Calculated properties

## NaZnPS4 (space group I-4, no. 82)
DFT-r2SCAN results
AMSET input longitudinal modulus: 42 GPa
high-frequency dielectric constant used as input to AMSET: 4.2
relative permittivity ε_r (static, AMSET input): 7.6
effective polar optical phonon energy: 24 meV
valence-band deformation potential: 0.8 eV
Fröhlich scattering fraction for holes in the impurity-free crystal at room temperature: 84 %

## plutonium hexaboride (space group Pm-3m, no. 221)
DFT-r2SCAN results
lowest optical phonon frequency: 158 1/cm
maximum zone-center phonon frequency without the nonanalytic correction: 1312 1/cm
RMS phonon frequency: 668 1/cm

## B3P4N3Se2 (space group P3)
DFT-HSE06 results
computed bandgap energy: 3.15 eV

## RbBiF4 (space group P4/mmm, no. 123)
G₀W₀@r2SCAN (with r2SCAN's spin-orbit coupling added) results
computed direct QP gap (G₀W₀+SOC): 7.28 eV
lowest direct bandgap relative to the fundamental bandgap (one-shot GW with spin-orbit interaction): 1.52 eV

## antimony selenobromide (space group P3m1, no. 156)
G0W0 with spin-orbit coupling results
computed bandgap energy: 1.34 eV
experiment: SbSeBr (Pnma): band gap 1.92 eV (single crystal, photoconductivity spectrum)

## YB2C2 (space group Pbam, no. 55)
PBEsol, Reuss's bound at 300 K results
B_R (300 K, PBEsol): 166.6 GPa
experiment: YB2C2 (P4/mbm): bulk modulus 116 GPa (polycrystal)

## LaAl4 (space group I4/mmm, no. 139)
DFT-r2SCAN results
computed bandgap energy: 0.00 eV

## BaSr3PbO6 (space group R-3c, no. 167)
a learned potential, which relaxed it where DFT didn't results
MLIP-relaxed volume: 16.26 A^3/atom
MLIP formation energy of the MLIP-relaxed structure: -2.491 eV atom⁻¹
energy relative to competing phases after MLIP-only relaxation: 93 meV/atom

## WSeBr4 (space group Cc, no. 9)
r2SCAN+rVV10 results
mass density: 5.31 g/cm^3
energy above the convex hull of competing phases: 16 meV/atom
cohesive energy: 3.35 eV atom⁻¹

## Nb4Re3Ge (space group Im-3m, no. 229)
DFT-r2SCAN results
cell volume per atom: 16.3 A^3/atom

## antiperovskite Ca3SnN
DFT-r2SCAN results
net magnetic moment μ: 0.09 μB per atom

## RbSnF3 (space group R3m)
DFT-r2SCAN results
computed minimum direct energy gap: 4.05 eV

## CaAlTcO6 (space group F-43m, no. 216)
DFT-r2SCAN results
remark: without LO-TO splitting
top zone-centre optical mode: 926 1/cm

## lithium chlorite (space group C2/m, no. 12)
derived from perturbation theory for the dielectric response (r2SCAN) results
in-plane birefringence: 0.285

## Ga2PSe (space group P-3m1, no. 164)
rev-vdW-DF2 results
computed bandgap energy: 0.42 eV

## PtCdIn (space group F-43m, no. 216)
DFT-r2SCAN results
solar absorption efficiency of a flat surface: 22 %
LSPR quality factor −ε′/ε″ (λ = 633 nm): 2.53
reflectance (633 nm): 85 %
visible light transmittance of a film 10 nm thick: 44 %
reflectivity difference ΔR between polarisations at λ = 633 nm: 0 points
ω_p,mid/ω_p,max (principal values): 1

## B20 CoGe (space group P213)
DFT-r2SCAN results
mass density: 9.10 g/cm^3
energy above the convex hull of competing phases: 85 meV/atom
cohesive energy: 4.32 eV atom⁻¹
DOS at E_F: 0.23 per eV per atom
experiment: CoGe (Ni3Sn4 type, C2/m): density 8.24 g/cm³ (pycnometric)

## Cs2CuTiCl6 (space group I4/mmm)
DFT-HSE06 results
computed bandgap energy: 2.70 eV

## CoCuBe2 (space group Fm-3m, no. 225)
DFT-r2SCAN results
highest magnetic moment on any atom: 1.15 μ_B
saturation magnetization: 0.00 T
magnitude of the spin polarisation P at the Fermi energy: 0.0 %
lowest energy among non-FM spin configurations, referenced to FM: -85 meV per magnetic atom

## Rb2CaHfO4 (space group P2/c)
DFT-r2SCAN results
cell volume per atom: 16.0 A^3/atom

## orthorhombic epsilon-gallia
DFT-r2SCAN results
net magnetic moment μ: 0.00 μB per atom

## MgTa3C4 (space group Pm-3m)
isotropic Eliashberg theory in r2SCAN results
r2SCAN superconducting transition temperature from isotropic Eliashberg theory: 6.0 K

## RuSeS (space group P2_13, no. 198)
r2SCAN, of the electrons alone results
RI: 3.940
Δn: 0.000

## Mg4P2Te (space group R-3m, no. 166)
a calculation of effective masses (r2SCAN on HSE06's structure, without spin-orbit coupling) results
effective hole mass m_h* along the direction of smallest mass: 0.23 m_0
largest principal effective mass of holes: 1.89 m_0
energy separation between the highest and second-highest valence bands at the VBM k-point: 0.12 eV
minimum CB to CB+1 separation ΔE_min around the CBM: 0.63 eV
smallest separation ΔE_min to the next band for near-edge hole states: 0.03 eV